DFT results

Ag2Zn2In2Te3Se3 in P1 by r2SCAN -> mass density 5.692 g/cc, mean NN distance 2.562 Å, length of lattice vector a 7.495 Å, unit cell dimension b 7.547 Å, lattice parameter c 7.564 Å, mean Te–neighbor distance (4 nearest neighbors) 2.720 Å
Pt3S2Se4 in Cm by BEEF-vdW (remark: doubtful: it relaxed to a cell whose proportions differ from the given one's by over 8%) -> cell volume per atom 23.4 Å³ per atom
tetragonal NaInGeO<sub>4</sub> in I-4, #82 by r2SCAN (remark: without LO-TO splitting) -> top zone-centre optical mode 802 cm^-1
CsIF6 in R-3, -2% biaxial strain in the (10-10) plane by vdW-DF3-opt2 -> cell volume per atom 17.8 Å³ per atom
tetragonal HgZnC<sub>4</sub>N<sub>4</sub>S<sub>4</sub> in I-4, #82 by optB88-vdW (remark: doubtful: it relaxed to a cell whose proportions differ from the given one's by over 8%) -> heat of formation 0.00 eV atom⁻¹
TaAsO5 in P4/nmm, -3.6% uniaxial strain along [110] by optB88-vdW -> cell volume per atom 12.7 Å³ per atom
orthorhombic Mg<sub>4</sub>S<sub>2</sub>SeTe in Amm2, #38 by r²SCAN0 -> calculated band gap 3.53 eV
orthorhombic ordered Sr<sub>0.5</sub>Ca<sub>0.5</sub>Br<sub>2</sub> in Cmmm, #65, constrained to the SrCaCl<sub>4</sub> lattice by r2SCAN -> calculated band gap 5.14 eV
A15 Ta by PBEsol -> Poisson's ratio (Hill) 0.370, isotropic aggregate V<sub>P</sub> 4.149 km s⁻¹, transverse wave speed c<sub>T</sub> in a polycrystalline solid 1.887 km s⁻¹, θ<sub>D</sub> from elastic constants 241.0 K; vs measured: Ta (Im-3m): longitudinal speed of sound = 4159 m/s (293 K), transverse speed of sound = 2.03 km/s, Debye temperature = 247 K (extrapolated to infinite temperature); Ta (body-centered cubic, Im-3m): Poisson's ratio = 0.35
ZnHf4InC2 in P-6m2 by r2SCAN -> mass density 11.24 g/cc, mean NN distance 2.460 Å, length of lattice vector a 3.286 Å, lattice parameter c 14.50 Å, average distance from the Zn site to its 12 nearest neighbors 3.125 Å
tetragonal LaAgGa<sub>2</sub>Al in I-4m2, #119 by HSE06 -> near-Fermi-level density of states (DOS, window half-width ≈ 0.2 eV) 0.201 states/eV per atom, G<sub>Hill</sub> 53.37 GPa, polycrystalline Young's modulus (Hill) 131.2 GPa, C<sub>11</sub> 139.6 GPa, C<sub>12</sub> 42.04 GPa, C<sub>13</sub> 53.91 GPa
trigonal TaZr<sub>2</sub>S<sub>6</sub> in P-3m1, #164 by r²SCAN+D3(BJ) -> heat of formation -1.64 eV atom⁻¹
tetragonal Ti<sub>2</sub>Cu<sub>4</sub>Ni<sub>2</sub>B in I4/mmm, #139 by r2SCAN -> calculated band gap 0.00 eV
monoclinic SrSnS<sub>2</sub> in Cm, #8, constrained to the SrSnSe<sub>2</sub> lattice by HSE06 -> mean NN distance 2.724 Å, average distance from the S site to its 6 nearest neighbors 3.117 Å
ZrTiGe2Te2 in P4mm by HSE06 -> cell volume per atom 20.2 Å³ per atom
hexagonal MoP, -3% isotropic strain within the (11-20) plane by HSE03 -> calculated band gap 0.00 eV; vs measured: unstrained MoP (P-6m2): band gap = 0 eV (a metal, no gap)